* La2AuAg3 (Pmm2), at 1 GPa: PET-OMat-S (machine-learned potential) (remark: without LO-TO splitting) top zone-centre optical mode 160 cm-1
* LaYGaIn (F-43m): PET-OMAD-S (machine-learned potential) bulk modulus B0 59 GPa
* CuPt-ordered In0.5Al0.5P, external pressure of 1 GPa: DFT-HSE06 calculated VBM–CBM gap 2.03 eV [measured: In0.5Al0.5P (zincblende random alloy, F-43m): smallest direct gap = 2.6 eV (film, low-temperature optical absorption)]
* Cs2PbBr4 (C2/m): DFT-PBEsol bulk modulus B0 16 GPa
* K2NiF4-type Sr2MnO4, +1.2% isotropic strain within the (100) plane: DFT-PBEsol (remark: not the ground state) average volume per atom 12.8 Å^3/atom [measured: unstrained Sr2MnO4 (I4/mmm): volume = 12.80 Å³/atom (diffraction)]
* SrPdO3 (C2/m): DFT-PBEsol vt (polycrystal) 2.435 km/s, ΘD (elastic) 342.3 K
* In4PBi2Sb (P-4m2): PET-OMAD-S (machine-learned potential) wavenumber of the lowest-lying optical phonon at the Brillouin zone centre (negative if imaginary) 27.54 cm-1
* Mg2Cd2TeS3 (Pm): RS-DDH calculated VBM–CBM gap 2.38 eV
* ordered Sr0.5Ca0.5Ag (Amm2): DFT (LDA) calculated VBM–CBM gap 0.00 eV
* Al3BP3As (Pmm2), -1.5% isotropic strain within the (001) plane: DFT-r2SCAN (remark: doubtful) one-third of the trace of the high-frequency dielectric tensor 8.547, mean long-wavelength refractive index 2.924
* Cs3Au2I (P4/mmm): DFT-r2SCAN a-axis lattice constant 4.412 Å, unit-cell edge length c 13.14 Å, calculated density 5.970 g/cm^3, avg. NN distance rNN 3.784 Å
* Ta2Nb2W4B3C (Cm): DFT-r2SCAN ΔHf -0.33 eV/atom